DFT results

| crystal | symmetry | functional | V/N [Å3/atom] | measured |
|---|---|---|---|---|
| silicon dioxide (SiO2) | Imma, #74 | HSE06 | 18.5 | SiO2 (P3121): volume 12.58 Å³/atom (diffraction) |
| Mg2Sb4Te5 | R-3m, #166 | PBE | 31.1 | - |
| PbCuScS3 | Cmcm, #63 | r²SCAN | 20.0 | - |
| MgIrB | P6222 | PBEsol | 12.5 | - |
| NiSbTe | P2_13, #198 | r²SCAN | 21.3 | - |
| sodium bismuth disulfide (NaBiS2) | C2/c, #15 | HSE06+D3 | 22.4 | - |
| ZnCo2F6 | Immm, #71 | r2SCAN+rVV10 | 10.1 | - |
| CoRh3C | Pm-3m, #221 | r²SCAN | 12.7 | - |
| Sc5Rh2In4 | Pbam, #55 | r²SCAN | 20.5 | - |
| ordered Rb0.5Li0.5MnP | P4mm, #99 | r2SCAN+rVV10 | 21.7 | - |
| rhombohedral nickel(II) selenide | - | r²SCAN | 16.0 | NiSe (P63/mmc): volume 15.51 Å³/atom (diffraction) |
| LaRhTe | Pnma | PBE | 24.8 | - |
| Zr2Mo2I5Cl9 | P1 | r2SCAN+U | 38.6 | - |
| cubic NpPd3 | - | PBE | 17.9 | volume 16.84 Å³/atom (diffraction) |
| Mg4Co2GeO8 | I4/mmm | r2SCAN+U | 10.0 | - |
| NiCoAlO4 | P2/c, #13 | r2SCAN+U | 9.3 | - |
| Rb2Ta2O3F6 | P-3m1, #164 | HSE06 | 17.4 | - |
| NbVF6 | Fm-3m, #225 | r2SCAN+U | 16.4 | - |
| Rb2AgIrF6 | Fm-3m, #225 | r²SCAN | 16.7 | - |
| ordered BaTa2Se2.5S1.5 | Cm, #8 | r2SCAN+rVV10 | 23.6 | - |
| CeNi2Sn2 | P4/nmm, #129 | r²SCAN | 19.9 | CeNi2Sn2 (I4/mmm): volume 19.95 Å³/atom (diffraction) |
| ordered Ba0.5Sr0.5HfO3 | Imm2, #44 | r2SCAN+rVV10 | 14.0 | - |
| ordered Hf0.75Ti1.25Ga0.5Al0.5 | P-3m1, #164 | r²SCAN | 17.6 | - |
| CsK2P | Fm-3m, #225 | r2SCAN+rVV10 | 32.5 | - |